Calculated properties

Compound & Symmetry & Functional & G [GPa] & Elastic modulus [GPa] & experiment \\
\hline
Rh1 Ta1 & Pmma & DFT (r2SCAN) & 73 & 200 & - \\
Cu1 Ni8 O32 Rh15 & Cm & r²SCAN+U & 50 & 137 & - \\
luzonite-type In$_3$GaAs$_4$ & P$\bar{4}$3m & r²SCAN+rVV10 & 32 & 82 & - \\
Co2 Ga1 Ta1 & Fm$\bar{3}$m & r²SCAN+rVV10 & 110 & 283 & - \\
SrZnO2 & Pnma & DFT (r2SCAN) & 55 & 139 & - \\
MgCl2 & Im-3m & r²SCAN+rVV10 & 3 & 7 & - \\
ilmenite cobalt titanate & - & DFT (r2SCAN) & 75 & 201 & - \\
TiW3 & Fm-3m & DFT (r2SCAN) & 89 & 239 & - \\
Pd8 Ru1 Se15 & R3 & r²SCAN+rVV10 & 15 & 44 & - \\
Mg2ZnO3 & P-3m1 & r²SCAN+rVV10 & 107 & 269 & - \\
Al4 Ni1 Zn1 & I4$_1$/amd & DFT (r2SCAN) & 55 & 139 & - \\
GdInO3 & Pnma & DFT (r2SCAN) & 64 & 170 & - \\
Ca2Ir3O8 & C2/m & DFT (r2SCAN) & 44 & 119 & - \\
In3 Rh2 Y3 & P$\bar{6}$2m & DFT (r2SCAN) & 35 & 91 & - \\
Co1 H1 Si1 Zr1 & P4/nmm & DFT (r2SCAN) & 120 & 292 & - \\
Nb4 O6 Sr1 & P4/mmm & DFT (r2SCAN) & 119 & 299 & - \\
CaCu5-type lanthanum pentanickel & - & DFT (r2SCAN) & 62 & 164 & shear modulus = 55.5 GPa (single crystal), Young's modulus = 162.8 GPa (0 K, resonant ultrasound) \\
Ag3 Cu1 In1 & Pnma & DFT (r2SCAN) & 13 & 38 & - \\
Mn2 Ni5 Si1 & P4/mmm & DFT (r2SCAN) & 82 & 215 & - \\
Al3 Hf2 Zn3 & P4mm & DFT (r2SCAN) & 83 & 201 & - \\
Cu3 Hg1 Te2 & C2/m & r²SCAN+rVV10 & 13 & 33 & - \\
Y2RhSi2 & C2/m & DFT (r2SCAN) & 72 & 177 & - \\
Hf4 N5 Na1 & Immm & DFT (r2SCAN) & 167 & 402 & - \\
S6 Sn1 Ta3 & P6$_3$/mcm & DFT (r2SCAN) & 47 & 115 & - \\